Within DFT (r2SCAN), GdPdPt [Pnma] (remark: the magnetic order is undecided) is found to have a net magnetization of 0.0 μB per atom.

Ba3Gd2Sc2O9 [R3] was studied in DFT-PBE, where its net magnetization equals 0.0 μB per atom.

UPtAs [P63/mmc] (pH: 7) was studied in a Pourbaix diagram (r2SCAN, with tabulated energies of ions and oxides), where its Pourbaix decomposition energy at pH 7 and 0 V equals 1.22 eV per atom, its fraction of atoms, not counting oxygen and hydrogen, that pass into solution or the gas phase at pH 7 and a potential of 0 V equals 0.0 % and its volume of oxygen-bearing solid decomposition products relative to the original volume at 0 V and pH 7 equals 0.6.

Within DFT (r2SCAN), PbAu2(CN)4 [P4/mmm] is found to have a theoretical density of 5.96 g/cm^3, an E_compound − E_competing phases of 340 meV per atom and an atomisation energy per atom of 5.07 eV per atom.

Cs2FeO3 [Cmcm] was studied in r2SCAN+U (remark: the magnetic order is undecided), where its net magnetization equals 0.7 μB per atom.

Within DFT (r2SCAN), HfB12 [Fm-3m] is found to have a V/N of 8 A^3/atom.

PdXe2F2 [I4/mmm] was studied in DFT (r2SCAN), where its net magnetization equals 0.0 μB per atom.

yttrium tetraboride [P4/mbm] was studied in DFT-PBEsol, where its PBEsol orientation-averaged coefficient of linear thermal expansion α at room temperature in the full quasiharmonic approximation equals 5.7 10⁻⁶/K and its proportion of the positive thermal expansion contribution cancelled by negative-Grüneisen phonons at room temperature in PBEsol equals 0.0 %. In the lab, YB4 (P4/mbm) shows a linear thermal expansion coefficient of 7.68 10⁻⁶/K (ceramic, 293 to 1273 K, quasi-isotropic mean, pressed and sintered).

Cs2PbCuCl6 [I4/mmm] was studied in r2SCAN+rVV10, where its net magnetization equals 0.0 μB per atom.

Cs4CuO4 [P42/nmc] was studied in DFT (r2SCAN), where its computed E_g^dir equals 0.95 eV.

Within r2SCAN+rVV10, CsNaTiO3 [Cmcm] is found to have a compression modulus of 68 GPa.

δ′-LiAl3 [Pm-3m] was studied in DFT (r2SCAN), where its theoretical density equals 2.28 g/cm^3, its E_compound − E_competing phases equals 13 meV per atom, its atomisation energy per atom equals 3.17 eV per atom and its electronic DOS g(E_F) equals 0.30 per eV per atom.